Crystal  Symmetry  Case  expt.  Method  Remark  Result
In2PAs(100) slab  No. 29  film thickness 10.9 Å  -  AM05  doubtful: it includes the strain energy of another functional's geometry  γ_surf 0.5 J/m2
MgCdO2  No. 59  -  -  HSE06 hybrid DFT  -  theoretical energy band gap 2.6 eV
MgPtIn(100) slab  No. 107  film thickness 5.2 Å  -  DFT (PBEsol)  -  workfunction 4.2 eV
Cs2CuAgO2  No. 69  -  -  DFT-LDA  -  formation energy from the elements -1.0 eV atom⁻¹
InAlP2  No. 39  Pb on the In site (site 1 of 2), 1 out of 8  Al0.5In0.5P (alloy, F-43m): smallest direct gap = 2.69 eV (film, 5 K)  HSE06 hybrid DFT  -  theoretical maximum gap around the Fermi energy 0.859 eV; theoretical electronic gap between occupied and empty levels 0.000 eV
InAu3Sn  No. 59  -  -  MS1  doubtful: it includes the strain energy of another functional's geometry  formation energy from the elements -0.2 eV atom⁻¹
LaY3Ni4O10  No. 6  -  -  HSE06 hybrid DFT  -  formation energy from the elements -2.6 eV atom⁻¹
Au8In(100) slab  No. 12  film thickness 12.9 Å  -  r2SCAN meta-GGA  -  γ_surf 1.0 J/m2
perovskite calcium stannate  -  Se on the O site (next to 2 Ca and 2 Sn), 1 out of 24  undoped CaSnO3 (Pnma): band gap = 4.6 eV (powder, diffuse reflectance)  PBE0-1/3  -  theoretical maximum gap around the Fermi energy 4.478 eV; theoretical electronic gap between occupied and empty levels 4.478 eV
Cu8Ni4In3Sn  No. 107  -  -  DFT (PBEsol)  -  formation energy from the elements 0.0 eV atom⁻¹
MoPt2(110) slab  No. 71  film thickness 13.5 Å  -  r2SCAN meta-GGA  -  workfunction 5.2 eV
Zr6RuIn2  P-62m  -  -  r2SCAN meta-GGA  -  incompressibility 106 GPa
NaSmSe2  No. 166  -  -  optPBE-vdW  -  density of electronic states g(E) within roughly 0.2 eV on either side of the Fermi level 1.923 states/eV per atom; average band velocity magnitude at E_F 0.509 10⁵ m/s; DOS spin polarization near E_F 99.86 %; largest local spin magnetic moment μ_spin 5.187 μ_B
Sr2CaLaTe4  No. 10  -  -  PET-OMAD-S (machine-learned potential)  -  incompressibility 38 GPa
MnSb4Se7  C2/m  S substituting for Se (next to 1 Mn and 3 Sb), 1 in 21  -  TASK  not the ground state  total spin magnetic moment of the cell 15 μ_B; largest local spin magnetic moment μ_spin 4.500 μ_B
Hf8Ga2C3N3  P-3m1  neutral Ga-on-C antisite (site 1 of 2), 48-atom cell  -  vdW-DF3-opt2  -  density of electronic states g(E) within roughly 0.4 eV on either side of the Fermi level 0.297 states/eV per atom